Task: estimate the r2SCAN meta-GGA result for AgAlO2 (space group P63/mmc) (+2% uniaxial strain along [0001]).
Answer: total (electronic + ionic) dielectric constant 10.3

Q: What does r2SCAN meta-GGA give for K₂CaIBr₃ (space group Cm, monoclinic) (+3% strain along [010], no Poisson relaxation)?
A: The total (electronic + ionic) dielectric constant is 7.6.

Task: estimate the DFT (PBEsol) result for CaGa2S2Se2 (space group Cccm).
Answer: total (electronic + ionic) dielectric constant 12.1

Q: What does r2SCAN meta-GGA give for brookite TiO₂ (+1.6% strain along [001], no Poisson relaxation)?
A: The total (electronic + ionic) dielectric constant is 68.4.
In experiments on unstrained TiO2 (brookite, Pbca), the static permittivity is 78 (mean over directions).

Task: estimate the PBEsol+D3(BJ) result for NaGeO₆I (space group P312, trigonal).
Answer: total (electronic + ionic) dielectric constant 7.9

Q: What does r2SCAN meta-GGA give for CdS (cadmium sulfide) (space group P4₂/mnm, tetragonal) (-2.4% uniaxial strain parallel to [110])?
A: The total (electronic + ionic) dielectric constant is 8.5.
Experimentally, unstrained CdS (wurtzite, P63mc) has a static permittivity of 9.12 (one of two values listed).

Q: What does DFT (PBEsol) give for Ga₅AlN₆ (gallium aluminum nitride) (space group Pmm2, orthorhombic)?
A: The total (electronic + ionic) dielectric constant is 10.1.

Task: estimate the r2SCAN meta-GGA result for CsKPdCl4 (space group Pmmm) (-1.5% biaxial strain in the (001) plane).
Answer: total (electronic + ionic) dielectric constant 4.6

Task: estimate the r2SCAN meta-GGA result for LaLuY₂O₆ (lanthanum lutetium yttrium oxide) (space group Pm, monoclinic) (-1% uniaxial strain parallel to [100]).
Answer: total (electronic + ionic) dielectric constant 19.8

Q: What does DFT (PBEsol) give for LaPtSbO₆ (space group P312, trigonal)?
A: The total (electronic + ionic) dielectric constant is 13.6.

Task: estimate the DFT (PBEsol) result for K₂In₂As₂O (space group C2/m, monoclinic) (remark: doubtful).
Answer: total (electronic + ionic) dielectric constant 15.8

Task: estimate the DFT (PBEsol) result for tetragonal YNbO₄ (+2.4% (001) biaxial strain).
Answer: total (electronic + ionic) dielectric constant 20.4

Task: estimate the r2SCAN meta-GGA result for NaAg3Sr2S4 (space group Cm).
Answer: total (electronic + ionic) dielectric constant 12.5

Q: What does DFT (PBEsol) give for ordered Mg₀.₂₅Cd₀.₂₅Zn₀.₅S (space group R3m, rhombohedral) (-3.6% strain along [112̄0], no Poisson relaxation)?
A: The total (electronic + ionic) dielectric constant is 8.4.

Task: estimate the r2SCAN meta-GGA result for Na₃Li₃TePo₂ (space group Imm2, orthorhombic) (+2.25% uniaxial strain parallel to [001]).
Answer: total (electronic + ionic) dielectric constant 8.8

Q: What does DFT (PBEsol) give for CaBiS₂Br (space group C2/m, monoclinic) (under biaxial strain of +3% in the (010) plane, other dimensions fixed)?
A: The total (electronic + ionic) dielectric constant is 20.6.

Q: What does DFT (PBEsol) give for ScGaSe₂O₆F₂ (space group Pm, monoclinic)?
A: The total (electronic + ionic) dielectric constant is 12.2.

Q: What does r2SCAN+D3(BJ)-ATM give for LN-type ZnSnO₃ (+3% (112̄0) biaxial strain)?
A: The total (electronic + ionic) dielectric constant is 17.5.

Task: estimate the r2SCAN meta-GGA result for MgZnO2 (space group Cm).
Answer: total (electronic + ionic) dielectric constant 7.0

Task: estimate the DFT (PBEsol) result for GaS (gallium sulfide) (space group Pnnm, orthorhombic) (+2% strain along [100], no Poisson relaxation).
Answer: total (electronic + ionic) dielectric constant 11.3
Experimentally, unstrained GaS (P63/mmc) has a static permittivity of 8.63 (average over crystal directions).

Task: estimate the DFT (PBEsol) result for MgBe2Te3 (space group Cc).
Answer: total (electronic + ionic) dielectric constant 8.8

Q: What does DFT (PBEsol) give for GaAl₂B₂N₅ (space group Imm2, orthorhombic)?
A: The total (electronic + ionic) dielectric constant is 10.4.

Q: What does r2SCAN meta-GGA give for ordered Mg₀.₅Zn₀.₅Te (space group I4̄2d, tetragonal)?
A: The total (electronic + ionic) dielectric constant is 8.8.

Task: estimate the r2SCAN+D4 result for ordered AlP₀.₄As₀.₆ (space group I4̄m2, tetragonal) (1.5 GPa).
Answer: total (electronic + ionic) dielectric constant 9.8

Task: estimate the r2SCAN meta-GGA result for R-Nb₂O₅ (+1% uniaxial strain parallel to [010]).
Answer: total (electronic + ionic) dielectric constant 23.3
As measured, unstrained Nb2O5 (amorphous) has a static permittivity of 40.

Task: estimate the DFT (PBEsol) result for BeTe (beryllium telluride) (space group F4̄3m, cubic).
Answer: total (electronic + ionic) dielectric constant 8.6

Q: What does DFT-LDA give for BeZn₃S₄ (beryllium zinc sulfide) (space group P4̄3m, cubic)?
A: The total (electronic + ionic) dielectric constant is 8.5.

Task: estimate the DFT (PBEsol) result for Ruddlesden-Popper Ba2ZrO4 (space group I4/mmm) (-4.5% biaxial strain in the (001) plane).
Answer: total (electronic + ionic) dielectric constant 38.5

Q: What does r2SCAN meta-GGA give for ordered Ca₀.₂₅Sr₀.₇₅S (space group P4/mmm, tetragonal) (-1.5% (100) biaxial strain)?
A: The total (electronic + ionic) dielectric constant is 11.0.

Task: estimate the DFT (PBEsol) result for ScNbO₄ (scandium niobium oxide) (space group C2/c, monoclinic).
Answer: total (electronic + ionic) dielectric constant 31.0

Task: estimate the r2SCAN meta-GGA result for ordered Cs₀.₂₅Rb₀.₂₅K₀.₅O (space group C2, monoclinic).
Answer: total (electronic + ionic) dielectric constant 7.1

Task: estimate the DFT (PBEsol) result for ordered Sc₀.₅In₀.₂₅Al₀.₂₅N (space group C2/m, monoclinic).
Answer: total (electronic + ionic) dielectric constant 42.2